Calculated properties

Crystal, Space group, Case, Functional, Remark, Result, experimental value
Si4C3Ge, Amm2, +1% uniaxial strain along [001], DFT (r2SCAN), -, length of lattice vector a 3.200 Å; b lattice parameter 6.645 Å; unit cell dimension c 9.534 Å; density 3.620 g/cm3; average nearest-neighbor distance ⟨d_NN⟩ 1.960 Å; shortest bond length from Ge to its first coordination sphere 2.219 Å, -
In5CuSe8, F-43m, -, optB88-vdW, -, "near-Fermi-level density of states (DOS, window half-width ≈ 0.4 eV) 0.278 states/eV per atom", -
NiPtCoFe, Pmmm, uniaxial strain ε = -1% along [010], PET-OMat-S (machine-learned potential), -, mean atomic volume 12.4 Å^3/atom, -
face-centered cubic Ru, -, -, AM05, doubtful, structural energy difference ΔE relative to the hcp phase 129.6 meV per atom, -
rutile GeO2, P42/mnm, at 3 GPa, vdW-DF-cx, -, mean atomic volume 9.6 Å^3/atom, GeO2 (P42/mnm) at ambient pressure: volume = 9.26 Å³/atom (diffraction)
PtFe2Mn, Pmm2, uniaxial strain ε = +1.5% along [010], DFT-PBE, -, total magnetic moment per atom 2.32 μ_B/atom, -
ZrTaSiGe, Pmmm, at 12 GPa, PET-MAD-S 1.6 (machine-learned potential), -, mean atomic volume 16.1 Å^3/atom, -
InScSe2Te, R3m, -, PBE+D3(BJ), -, mean atomic volume 26.3 Å^3/atom, -
TaMo3S6Se2, P3m1, "(0001) biaxial strain, ε = -3%", PBE+D3(BJ), -, length of lattice vector a 3.123 Å; unit cell dimension c 24.61 Å; density 6.541 g/cm3; average nearest-neighbor distance ⟨d_NN⟩ 2.419 Å; shortest bond length from Mo to its first coordination sphere 2.382 Å; largest Mo–ligand distance in the first coordination shell 2.511 Å, -
Mo2W2Se3STe4, -, "isolated sheet, under an in-plane biaxial strain of +1%", PET-OMat-S (machine-learned potential), -, energy relative to the unstrained structure 2.584 meV per atom; average in-plane stress (tensile positive) 1.201 N/m, -
GeSnO2, -, sheet, DFT-PBEsol, doubtful, E_vac − E_VBM 5.22 eV, -
CuLi2TeS3I, Cm, -, DFT-PBE, -, reciprocal of the direction-averaged inverse hole effective mass 0.777 mₑ, -
cubic perovskite ZrBaO3, -, uniaxial strain ε = +0.8% along [111], PET-OMAD-S (machine-learned potential), -, "energy relative to the unstrained structure 0.602 meV per atom; σ (uniaxial, tension positive) 1.640 GPa", -
LaYSc2O6, P4/mmm, -, SevenNet-0 (machine-learned potential), -, lowest zone-center optical phonon frequency (negative if imaginary) -212.5 1/cm, -
Ga3Al2P3As2, R3m, +3% shear strain between [0001] and [1-100], DFT-PBEsol, -, average nearest-neighbor distance ⟨d_NN⟩ 2.381 Å; shortest bond length from Al to its first coordination sphere 2.367 Å; largest Al–ligand distance in the first coordination shell 2.432 Å, -
Zn2Mg2Si4P3N5, P1, uniaxial strain ε = +1% along [100], DFT-PBE, -, mean atomic volume 13.9 Å^3/atom, -